DFT results

In experiments on undoped As2S3 (monoclinic, P21/c), the band gap is 2.5 eV. DFT (LDA) predicts that the Te_S defect (site 1 of 3) in orpiment (diarsenic trisulfide) (site fraction 1/24) has a calculated largest spacing between adjacent energy levels near the Fermi level of 1.618 eV and a calculated energy separation between the highest filled and lowest empty states of 1.618 eV.

In experiments on undoped InSe (P-6m2), the band gap is 1.31 eV (4 K, near-band-edge photoluminescence peak). DFT-HSE06 gives the Fe_Se defect (site 1 of 2) in ε-indium(II) selenide (space group P-6m2) (site fraction 1/16) a calculated largest spacing between adjacent energy levels near the Fermi level of 0.609 eV, a calculated energy separation between the highest filled and lowest empty states of 0.000 eV, a total spin magnetic moment of the cell of 4 μ_B and a maximum local spin moment of 3.392 μ_B.

MS-PBEl gives Mo2CaSrO8 (space group I-4m2) a calculated largest spacing between adjacent energy levels near the Fermi level of 4.175 eV and a calculated energy separation between the highest filled and lowest empty states of 4.175 eV.

r²SCAN+D3(BJ) predicts that Sb substituting for Te in a sheet of Ti2TeSe6 (1 in 5) has a calculated largest spacing between adjacent energy levels near the Fermi level of 0.206 eV and a calculated energy separation between the highest filled and lowest empty states of 0.000 eV.

RS-DDH gives the Hf_La defect in Y3LaO6 (space group R3) (site fraction 1/4) a calculated largest spacing between adjacent energy levels near the Fermi level of 4.716 eV, a calculated energy separation between the highest filled and lowest empty states of 1.505 eV, a total spin magnetic moment of the cell of 1 μ_B and a maximum local spin moment of 0.203 μ_B.

DFT-HSE06 predicts that the V_N^{×} defect (site 1 of 4) in AlIn3N4 (space group Pmn2_1) (32-atom simulation cell) (remark: doubtful: the k-mesh, or the interpolation on it, may be too coarse) has a calculated largest spacing between adjacent energy levels near the Fermi level of 1.659 eV.

mBEEF predicts that Be2PN3 (space group Cmc2_1) has a calculated largest spacing between adjacent energy levels near the Fermi level of 5.691 eV and a calculated energy separation between the highest filled and lowest empty states of 5.691 eV.

r²SCAN+D3(BJ)+SOC predicts that the Ag_Zn defect (site 1 of 3) in Zn5HgTe6 (space group R3) (site fraction 1/10) has a calculated largest spacing between adjacent energy levels near the Fermi level of 0.853 eV and a calculated energy separation between the highest filled and lowest empty states of 0.000 eV.

In experiments on undoped MnTe (NiAs type, P63/mmc), the band gap is 1.3 eV. DFT-HSE06 gives Se substituting for Te in MnTe (space group I-4m2) (1 in 16) a calculated largest spacing between adjacent energy levels near the Fermi level of 2.895 eV, a calculated energy separation between the highest filled and lowest empty states of 2.895 eV, a total spin magnetic moment of the cell of 0.000 μ_B and a maximum local spin moment of 4.612 μ_B.

r²SCAN+D3(BJ)-ATM predicts that the As_N defect in Cd2RuC6N6 (space group P-31m) (site fraction 1/18) has a calculated largest spacing between adjacent energy levels near the Fermi level of 2.517 eV and a calculated energy separation between the highest filled and lowest empty states of 2.517 eV.

HISS predicts that the P_Se defect (site 2 of 5) in a sheet of Mo3W2Se10 (site fraction 1/20) has a calculated largest spacing between adjacent energy levels near the Fermi level of 1.020 eV, a calculated energy separation between the highest filled and lowest empty states of 0.579 eV and a total spin magnetic moment of the cell of 1 μ_B.

DFT-PBEsol gives a neutral Li interstitial in CsMnO6At (space group P312) (27-atom cell) a calculated largest spacing between adjacent energy levels near the Fermi level of 0.578 eV and a calculated energy separation between the highest filled and lowest empty states of 0.000 eV.

DFT-HSE06 predicts that TiAu3NaTe4 (space group P-43m) has a calculated largest spacing between adjacent energy levels near the Fermi level of 1.354 eV and a calculated energy separation between the highest filled and lowest empty states of 1.354 eV.

GW (G₀W₀@PBEsol) gives the Sb_As defect in TeAsI (space group C2/m) (site fraction 1/12) a calculated largest spacing between adjacent energy levels near the Fermi level of 0.917 eV and a calculated energy separation between the highest filled and lowest empty states of 0.917 eV.

DFT-HSE06 gives the Mn_Si defect in zinc metasilicate (ZnSiO3) (space group Ibam) (site fraction 1/8) a calculated largest spacing between adjacent energy levels near the Fermi level of 3.185 eV, a calculated energy separation between the highest filled and lowest empty states of 3.185 eV, a total spin magnetic moment of the cell of 3 μ_B and a maximum local spin moment of 2.511 μ_B.

DFT-PBEsol predicts that the Ta_Sn defect (site 1 of 2) in Sn3Ca2O8 (space group C2/m) (site fraction 1/6) has a calculated largest spacing between adjacent energy levels near the Fermi level of 2.409 eV and a calculated energy separation between the highest filled and lowest empty states of 0.000 eV.

In the lab, undoped Mg2PN3 (Cmc21) shows a band gap of 5.3 eV (powder, N K-edge X-ray emission and absorption spectroscopy). vdW-DF2 gives the Sb_Mg defect in Mg2PN3 (space group Cmc2_1) (6.25% Sb-doped) (remark: doubtful) a calculated largest spacing between adjacent energy levels near the Fermi level of 0.839 eV.

DFT-PBEsol predicts that the Al_Be defect in BeLi2SiTe4 (space group I-4) (site fraction 1/4) has a calculated largest spacing between adjacent energy levels near the Fermi level of 1.270 eV and a calculated energy separation between the highest filled and lowest empty states of 0.000 eV.

DFT-HSE06 gives the F_O defect (site 1 of 3) in PbHfCa2O6 (space group P2_1/c) (site fraction 1/24) a calculated largest spacing between adjacent energy levels near the Fermi level of 2.504 eV and a calculated energy separation between the highest filled and lowest empty states of 0.000 eV.

DFT-r2SCAN predicts that the Ge_Sb defect in La3SbO3 (space group C2/m) (16.7% Ge-doped) has a calculated largest spacing between adjacent energy levels near the Fermi level of 0.642 eV and a calculated energy separation between the highest filled and lowest empty states of 0.000 eV.

Measurements on undoped GaF3 (rhombohedral, R-3c) find a band gap of 9.6 eV. DD-r²SCANH gives a neutral F vacancy (site 2 of 4) in GaF3 (space group Cmcm) (24-atom cell) a calculated largest spacing between adjacent energy levels near the Fermi level of 6.477 eV, a calculated energy separation between the highest filled and lowest empty states of 3.921 eV, a total spin magnetic moment of the cell of 1 μ_B and a maximum local spin moment of 0.169 μ_B.

Experiment gives undoped Bi2Se3 (tetradymite, R-3m) a band gap of 0.27 eV (298 K). HSE06+D3(BJ) gives the Te_Se defect (6-fold site) in rhombohedral bismuth triselenide (space group R-3m) (site fraction 1/21) a calculated largest spacing between adjacent energy levels near the Fermi level of 0.639 eV and a calculated energy separation between the highest filled and lowest empty states of 0.639 eV.

r²SCAN+D4 gives the V_Cd^{×} defect in CdMgTe2 (space group Pmn2_1) (32-atom simulation cell) (remark: doubtful: the cells may be in different spin or electronic states, so their differences needn't come from the stated change) a calculated largest spacing between adjacent energy levels near the Fermi level of 2.022 eV.

AM05 predicts that ZnCd3SSe3 (space group P3m1) has a calculated largest spacing between adjacent energy levels near the Fermi level of 0.574 eV and a calculated energy separation between the highest filled and lowest empty states of 0.574 eV.